Calculated properties

r2SCAN+rVV10 predicts that Y7Sb3Se6 (P-31m) has a K0 of 50 GPa.
r2SCAN+U+rVV10 gives Fe9Si12B3O40NH8 (Cm) a K0 of 40 GPa.
r2SCAN+U+rVV10 gives strontium titanium oxide (SrTiO3) (R-3) a K0 of 134 GPa. In the lab, SrTiO3 (Pm-3m) shows a bulk modulus of 179 GPa.
DFT (r2SCAN) gives scandium tantalum carbide (ScTa2C3) (P-3m1) a K0 of 273 GPa.
r2SCAN+rVV10 gives sodium bismuth telluride (NaBiTe2) (Fd-3m) a K0 of 34 GPa.
DFT (PBEsol) gives ZrTaIr2SnSb (P-4m2) a K0 of 180 GPa.
DFT (r2SCAN) gives ZnSe2O5 (Pbcn) a K0 of 70 GPa.
DFT (r2SCAN) gives the Ir-Al compound Ir5Al8 (Pm-3m) a K0 of 180 GPa.
r2SCAN+rVV10 gives chalcopyrite BeSnP2 a K0 of 81 GPa.
DFT (r2SCAN) predicts that cubic SrMnO3 has a K0 of 193 GPa. Experimentally, SrMnO3 (4-layer polytype, P63/mmc) has a bulk modulus of 115.6 GPa (powder, synchrotron XRD in diamond anvil cell).
DFT (r2SCAN) gives the Zr-Sn compound Zr3Sn (Cmcm) a K0 of 98 GPa.
r2SCAN+rVV10 predicts that Cs2MgBeAs2 (Ibam) has a K0 of 25 GPa.
DFT (r2SCAN) predicts that Ca3MgO4 (I-43m) has a K0 of 125 GPa.
DFT (r2SCAN) predicts that erbium copper oxide (ErCuO2) (P63/mmc) has a K0 of 137 GPa.
r2SCAN+rVV10 predicts that magnesium nickel fluoride (MgNiF6) (R-3) has a K0 of 53 GPa.
DFT (r2SCAN) gives Ra4TiO6 (C2/m) a K0 of 73 GPa.
DFT (r2SCAN) gives potassium hafnium niobium nitride (KHf4Nb2N9) (C2) a K0 of 79 GPa.
DFT (r2SCAN) predicts that calcium zirconium nitride (CaZr3N4) (Pm-3m) has a K0 of 229 GPa.
r2SCAN+rVV10 predicts that strontium lanthanum oxide (Sr3LaO4) (Pm-3m) has a K0 of 109 GPa.
DFT (PBEsol) predicts that Mg2V5B12 (R-3m) has a K0 of 213 GPa.
r2SCAN+U predicts that Li3NiFeSc3O8 (R-3m) has a K0 of 133 GPa.
r2SCAN+rVV10 gives gold rhodium sulfide (AuRh2S4) (P2/m) a K0 of 72 GPa.
DFT (r2SCAN) gives lithium tin telluride (Li2Sn2Te3) (R-3m) a K0 of 37 GPa.
DFT (r2SCAN) gives tantalum molybdenum carbide (TaMoC2) (P63/mmc) a K0 of 342 GPa.